First-principles data

When Nb<sub>4</sub>Ta<sub>2</sub>Ti [C2/m] is calculated with r2SCAN, the E<sub>f</sub> is 0.02 eV atom⁻¹.
When beta-Cr<sub>2</sub>N (under uniaxial strain of +3% in the [1-100] direction) is calculated with PET-OMat-S (machine-learned potential), the average volume per atom is 9.7 Å3/atom. Experimentally, unstrained Cr2N (P-31m) has a volume of 9.97 Å³/atom (diffraction).
When Pt<sub>12</sub>Cr<sub>3</sub>Mn [Im-3m] is calculated with PBEsol+DMFT, the max. long-lived d moment (PM state) is 3.972 Bohr magnetons and the maximum short-time (τ = 0) d-shell moment is 4.077 Bohr magnetons.
We ran r2SCAN on WMoO6 [P4/mmm] (at 7.5 GPa) and found that its calculated lowest direct bandgap is 0.610 eV.
We ran SOGGA11 on Na5NpO6 [C2/m] (+0.75% biaxial strain in the (100) plane) and found that its relative permittivity ε<sub>r</sub> (electronic contribution, averaged over directions) is 3.005 and its directionally averaged long-wavelength refractive index is 1.734.
When alpha-N [Pa-3] (2 GPa) is calculated with r2SCAN+D3(BJ) (remark: doubtful: two programs disagree under rev-vdW-DF2), the direction-averaged hole mass m<sub>h</sub> (harmonic mean) is 7.025 m_0.
When Ru2SiGe [P3m1] is calculated with rev-vdW-DF2 (remark: doubtful), the DOS within ~0.4 eV of E<sub>F</sub> is 0.218 states/eV per atom.
We ran TASK on Ga2STe2 [Imm2] (+1.5% biaxial strain in the (100) plane, other dimensions held) and found that its calculated electronic band gap is 2.53 eV.
When PtNb [P2/m] (applied [001]–[010] shear of +2.25%) is calculated with mBEEF, the DOS within ~0.2 eV of E<sub>F</sub> is 0.502 states/eV per atom, the E<sub>strained</sub> − E<sub>unstrained</sub> is 2.492 meV atom⁻¹ and the stress in shear is 2.235 GPa.
When Cu<sub>5</sub>AgNi [R3m] (biaxial ε<sub>∥</sub> = +1%, (0001) plane) is calculated with SevenNet-l3i5 (machine-learned potential), the E<sub>strained</sub> − E<sub>unstrained</sub> is 1.766 meV atom⁻¹ and the average in-plane stress (σ<sub>xx</sub> + σ<sub>yy</sub>)/2 (tensile > 0) is 2.197 GPa.
We ran r2SCAN+rVV10 on Zn<sub>3</sub>HgBe<sub>3</sub>Te<sub>7</sub> [R3m] and found that its calculated lowest direct bandgap is 1.370 eV.
We ran PBEsol on PtSnSSe<sub>3</sub> [Cm] and found that its calculated electronic band gap is 0.72 eV.
We ran r2SCAN+D3(BJ) on VW<sub>2</sub>S<sub>4</sub>Te<sub>2</sub> [P3m1] and found that its DOS within ~0.2 eV of E<sub>F</sub> is 0.169 states/eV per atom, its spin polarization ratio near the Fermi energy is -77.38 % and its largest local spin magnetic moment μ<sub>spin</sub> is 0.813 Bohr magnetons.
We ran r2SCAN on CoP<sub>2</sub>O<sub>6</sub> [P-31m] (remark: not the ground state) and found that its net spin moment is 0.33 μB per atom.
We ran SOGGA on Nb<sub>2</sub>Mg<sub>2</sub>O<sub>7</sub> [C2/m] (remark: doubtful: it includes the strain energy of another functional's geometry) and found that its E<sub>f</sub> is -2.71 eV atom⁻¹.
When In5Ga3As8 [C2/m] is calculated with PBEsol (remark: doubtful), the DOS within ~0.4 eV of E<sub>F</sub> is 0.489 states/eV per atom.
When Cu<sub>2</sub>Ag<sub>2</sub>Co [I4/mmm] is calculated with PBEsol, the DOS within ~0.2 eV of E<sub>F</sub> is 0.757 states/eV per atom, the spin polarization ratio near the Fermi energy is -61.84 %, the largest local spin magnetic moment μ<sub>spin</sub> is 1.478 Bohr magnetons, the MAE (positive for easy axis) is 0.049 meV atom⁻¹, the magnetocrystalline anisotropy energy density (positive for an easy axis) is 0.593 MJ/m³ and the orbital moment of the most magnetic element is 0.109 Bohr magnetons.
When Y2Ir2Co [Immm] (at 15 GPa) is calculated with PBEsol+SOC, the DOS within ~0.2 eV of E<sub>F</sub> is 0.951 states/eV per atom, the largest local spin magnetic moment μ<sub>spin</sub> is 0.848 Bohr magnetons and the maximum absolute site-resolved orbital moment m<sub>orb</sub> is 0.097 Bohr magnetons.
We ran HISS on C<sub>3</sub>H<sub>6</sub>N<sub>2</sub>S [P2<sub>1</sub>/c] (2 GPa) and found that its calculated electronic band gap is 5.31 eV.
We ran PET-OMat-S (machine-learned potential) on Ag<sub>3</sub>Ti<sub>3</sub>Hf<sub>3</sub>Hg<sub>2</sub>Mg [Cmm2] (under uniaxial strain of +1% in the [010] direction) and found that its average volume per atom is 19.5 Å3/atom.
When GeClF3 [Cmc21] (at 3 GPa) is calculated with HSE06+D3, the calculated lowest direct bandgap is 6.243 eV.
When WCa<sub>2</sub>SeO<sub>8</sub> [P2/c] (+2.25% uniaxial deformation along [100], cell otherwise fixed) is calculated with N12-SX, the calculated lowest direct bandgap is 5.949 eV.
When zincblende ZnPo is calculated with PBEsol, the E<sub>f</sub> is -0.15 eV atom⁻¹.
When AlCuCo [I4mm] (under uniaxial strain of +0.75% in the [100] direction) is calculated with PET-OMat-S (machine-learned potential), the average volume per atom is 12.0 Å3/atom.